First-principles data

We ran GGA-PBE on Al₄UTh [F4̄3m, cubic] and found that its largest atomic moment is 2.37 μB, its magnetisation is 0.00 T, its size of the spin polarisation at Fermi level is 0.0 % and its lead of parallel spins over the best other order is -15 meV per magnetic atom.
We ran our DFT code (r2SCAN) on an equimolar monolayer of CH₃, hydrogen and iodine on the silicon (111) surface under a strain of −1.5% and found that its ionisation potential is 4.71 eV and its electron affinity is 4.09 eV.
We ran r²SCAN on hexagonal GaYO₃ [P6₃cm, hexagonal] and found that its binding energy of a hydrogen-like donor is 47.14 meV, its orbital radius of a hydrogen-like donor is 12.2 Å and its static permittivity that screens a point charge is 12.3.
When Cu₃Pd on Cu(111) at a strain of +1.5%, a temperature of 400 °C and a pressure of 100 Pa is calculated with RPBE (remark: counted from water less hydrogen), the energy of adsorbed O is 1.12 eV.
When BaAcAl6 [Pmm2] is calculated with r²SCAN, the magnetic moment is 0.00 μB/atom.
When AlScMgO₄ [R3m, rhombohedral] is calculated with r²SCAN, the shear modulus is 81 GPa and the Young's modulus is 211 GPa.
We ran band alignment in G0W0 (on r2SCAN's bands) on Ca₂O₂Cl₂ (001) [C2/m, monoclinic] and found that its ionisation energy by G0W0 is 9.36 eV and its electron affinity by G0W0 at the most stable face is 3.06 eV.
When Li3CuTe2 [Ibam] is calculated with HSE, the calculated band gap is 2.61 eV.
We ran HSE on Cs₂Mg₂S₃O₁₂ [P6₃, hexagonal] and found that its calculated least direct gap is 7.18 eV.
We ran a learned potential, harmonic, on a structure that the potential relaxed and DFT didn't on Pt₃Pd₄Ni₂V [P2/m, monoclinic] and found that its lowest optical phonon at Γ (negative if imaginary) by a learned potential is 56 cm⁻¹, its highest phonon at Γ without the LO shift by a learned potential is 282 cm⁻¹, its lowest phonon among the waves that double the cell (negative if imaginary) by a learned potential is 27 cm⁻¹, its most imaginary phonon (negative, or 0 if there is none) by a learned potential is 0 cm⁻¹, its top of the phonon spectrum by a learned potential is 294 cm⁻¹ and its mean phonon frequency by a learned potential is 157 cm⁻¹.
We ran r2SCAN+rVV10 on the (107) surface of YbSi2 [I41/amd] and found that its work function is 4.30 eV.
We ran VASP (PBEsol with hybrid band edges) on CdTe with 10^16.65 phosphorus dopant atoms per cubic centimetre, synthesized at 800 °C with the anion share set to 0.2 and found that its log10 of the holes per cm³ is 16.57, its acceptor level is 0.0498 eV, its log10 of the solubility per cm³ is 18.48 and its supersaturation is -0.665 eV.
When zinc aluminate spinel is calculated with HSE, the calculated least direct gap is 5.99 eV.
We ran r2SCAN+D4 on 1T-moly disulfide and found that its density is 4.93 g/cm³, its energy above competing phases is 294 meV/atom and its states at Fermi level is 0.36 per eV per atom. Measurements on MoS2 (hexagonal, P63/mmc) find a density of 5060 kg/m³ (298 K).
We ran r²SCAN on ULiN₂ [I4₁/amd, tetragonal] and found that its largest atomic moment is 0.95 μB, its magnetisation is 0.00 T and its lead of parallel spins over the best other order is -34 meV per magnetic atom.
We ran r²SCAN on AlGa₂ScO₆ [R3, rhombohedral] and found that its magnetic moment is 0.00 μB/atom.
We ran r²SCAN on rhombohedral double perovskite TaBiBa₂O₆ and found that its magnetic moment is 0.00 μB/atom.
We ran our DFT code (r2SCAN) on the Pt contact to InP(110) with 2 monolayers of interfacial MgS and found that its electron barrier is 1.33 eV.
When VKTeO₅ [P2₁/c, monoclinic] (NSP calculation) is calculated with r²SCAN, the calculated least direct gap is 3.59 eV.
When the (110) surface of CuAlTe2 [I-42d] is calculated with DD-RSH-CAM, with the vacuum from r2SCAN+rVV10, the ionisation energy by DD-RSH-CAM is 5.68 eV and the electron affinity by DD-RSH-CAM is 3.09 eV.
When H in Cu with 20000 ppm of Ti impurities at 275 °C is calculated with our DFT code (LDA), the migration barrier is 0.406 eV, the trap's binding energy is 0.118 eV, the log10 of the apparent Sieverts' constant in mol/(m³ Pa^½) is -1.68 and the log10 of the permeability in mol/(m s Pa^½) is -12.06.
We ran r²SCAN on L21 FeRu₂Si and found that its formation energy is -0.46 eV/atom.
We ran r2SCAN+rVV10 on Au₃K₃Sb₂ [R3̄m, rhombohedral] and found that its volume is 29.4 Å³/atom. Experimentally, it has a volume of 29.83 Å³/atom (diffraction).
When OsLu₂Na [Fm3̄m, cubic] is calculated with r2SCAN+rVV10, the volume is 20.4 Å³/atom.